First-principles data

crystal & symmetry & case & experiment & theory & remark & result \\
\hline
Ge3Si2C & Imm2 & +3% uniaxial strain along [001] & - & LDA & - & unit-cell edge length a 3.614 angstrom; lattice parameter b 10.82 angstrom; c-axis length 5.314 angstrom; ρ_calc 4.572 g/cc; nearest-neighbor distance averaged over all atoms 2.078 angstrom; shortest bond length from C to its first coordination sphere 1.882 angstrom \\
MgCdZn₂O₄ & Amm2 & -0.8% strain applied along the [010] axis & - & HSE06@PBE & - & computed bandgap 2.28 eV \\
Al₄As₃Sb & Amm2 & lattice fixed to that of Ga₄As₃Sb & - & GGA-PBEsol & - & Hill-averaged shear modulus GH 36.02 GPa; VRH-averaged elastic modulus E 92.21 GPa; Poisson's ratio (Voigt–Reuss–Hill average) 0.280; longitudinal wave speed cL in a polycrystal 5.493 km s⁻¹; aggregate shear-wave velocity VS 3.037 km s⁻¹ \\
Pb₃Zr₂Se₇ & I4/mmm & - & - & GGA-PBE & - & atomic volume 29.0 Å3/atom \\
Sc₂Ga₃AlN₆ & P2/m & - & - & SevenNet-l3i5 (machine-learned potential) & - & Hill-averaged shear modulus GH 95.46 GPa; VRH-averaged elastic modulus E 249.6 GPa; Poisson's ratio (Voigt–Reuss–Hill average) 0.307; longitudinal wave speed cL in a polycrystal 7.868 km s⁻¹; aggregate shear-wave velocity VS 4.151 km s⁻¹; Debye temperature from elastic constants 636.2 K \\
fcc Ag & - & - & volume = 17.05 Å³/atom (293 K, diffraction) & SevenNet-0 (machine-learned potential) & - & atomic volume 18.1 Å3/atom \\
InScN2 & P3m1 & +1% biaxial strain in the (0001) plane & - & GGA-PBEsol & - & lattice strain Δd/d0 of the (0001) planes -1.425 % \\
Ba2ZrSnO6 & P4/mmm & - & - & GGA-PBE & - & compression modulus 143 GPa \\
fcc Pd & - & - & C44 = 71.73 GPa (single crystal, 300 K), Poisson's ratio = 0.39 (296 K, annealed), longitudinal speed of sound = 4.64 km/s (cubic, 0 K), transverse speed of sound = 2.005 km/s (cubic, 0 K), Debye temperature = 274 K (compiled low-temperature limit) & GGA-PBEsol & - & C44 76.98 GPa; Poisson's ratio (Voigt–Reuss–Hill average) 0.381; longitudinal wave speed cL in a polycrystal 4.761 km s⁻¹; aggregate shear-wave velocity VS 2.085 km s⁻¹; Debye temperature from elastic constants 287.2 K \\
Rb₃TaO₈ & I-42m & - & - & r²SCAN & - & computed bandgap 3.79 eV \\
Sn₃Ge₃Si₄ & Imm2 & - & - & SevenNet-0 (machine-learned potential) & without LO-TO splitting & highest Γ-point phonon frequency 390 cm⁻¹ \\
Pb4Sn2Sb2O13 & Imm2 & - & - & optB88-vdW & - & E_f -1.52 eV/atom \\
3C-GeC & - & - & - & PBEsol+D3 & - & atomic volume 11.9 Å3/atom \\
cotunnite-type TiO2 & Pnma & - & TiO2 (phase not stated): band gap = 3.2 eV & HSEsol & - & computed bandgap 3.29 eV \\
SiGe & R-3m & -1% (11-20) biaxial strain & - & MACE-MPA-0 (machine-learned potential) & - & energy difference ΔE with respect to the unstrained lattice 2.197 meV/atom; average in-plane stress (tensile positive) -1.637 GPa \\
Nb₅MoC₃P₃ & P3m1 & - & - & PET-MAD-S 1.6 (machine-learned potential) & - & compression modulus 229 GPa \\